DFT results

## BaMnTaN3 [Pna21]
r2SCAN results
calculated direct gap Eg^dir: 1.76 eV

## ordered AgGa0.5Al0.5S2 [I-4]
HSE06 results
calculated direct gap Eg^dir: 2.70 eV
theoretical density: 4.24 g cm⁻³
ΔE vs. competing phases: 1 meV/atom

## Zn3PtO5 [Pmn21], spin-unpolarized
r2SCAN results
calculated direct gap Eg^dir: 0.68 eV

## WSbO5 [P21/c]
r²SCAN+rVV10 results
calculated direct gap Eg^dir: 1.88 eV

## GeV2O4 [Fd-3m]
r²SCAN+U results
calculated direct gap Eg^dir: 1.25 eV

## I-Cu2WS4 [I-42m]
r²SCAN+D4 results
calculated direct gap Eg^dir: 1.98 eV

## CuHfO3 [P-1]
r2SCAN results
calculated direct gap Eg^dir: 0.92 eV

## Ba3Sc4O9 [P63/m]
r2SCAN results
calculated direct gap Eg^dir: 3.76 eV

## Na2MgS2 [Ibam]
r²SCANh results
calculated direct gap Eg^dir: 4.02 eV
theoretical density: 1.99 g cm⁻³
ΔE vs. competing phases: 27 meV/atom

## BeGa2GeN4 [I-4]
r2SCAN results
calculated direct gap Eg^dir: 3.05 eV

## Ba3Sr6La6Al6Re4O35 [Immm]
HSE06 results
calculated direct gap Eg^dir: 2.83 eV

## CaCuO2 [I41/amd]
r²SCAN+U results
calculated direct gap Eg^dir: 1.61 eV

## CaBe2P2 [P-3m1]
HSE06 results
calculated direct gap Eg^dir: 2.18 eV

## HfO2 [Pbcn], spin-unpolarized
r2SCAN results
calculated direct gap Eg^dir: 5.32 eV
observed: HfO2 (monoclinic, P21/c): smallest direct gap 5.61 eV (powder, 300 K, diffuse reflectance)

## NaRuO2F2 [I-42m]
r2SCAN results
calculated direct gap Eg^dir: 0.36 eV

## BiInWSe5 [C2/m]
r²SCAN+rVV10 results
calculated direct gap Eg^dir: 0.66 eV

## MnFeF5 [C2/c]
r²SCAN+U results
calculated direct gap Eg^dir: 1.74 eV

## Cs4NaPbNS3 [P21/c]
r2SCAN results
calculated direct gap Eg^dir: 0.59 eV

## CuV2O6 [P-1]
r²SCAN+U results
calculated direct gap Eg^dir: 2.35 eV

## ordered In0.5Al0.5N [Pna21]
HSE06 results
calculated direct gap Eg^dir: 2.82 eV
theoretical density: 5.58 g cm⁻³
ΔE vs. competing phases: 53 meV/atom
observed: In0.5Al0.5N (alloy, wurtzite, P63mc): optical gap 2.56 eV (film, sputtered on sapphire, degenerate n-type 10^20-10^21 cm-3, Burstein-Moss shifted)

## BaSO4 [P6222]
HSE06 results
calculated direct gap Eg^dir: 6.96 eV
bandgap calculated with spin–orbit coupling (SOC): 6.96 eV

## CaPbBi2O8 [P2]
HSE06 results
calculated direct gap Eg^dir: 1.26 eV

## Cu3GeO5 [P2/c]
r2SCAN results
calculated direct gap Eg^dir: 1.03 eV

## YWN3 [R3c]
HSE06 results
calculated direct gap Eg^dir: 2.60 eV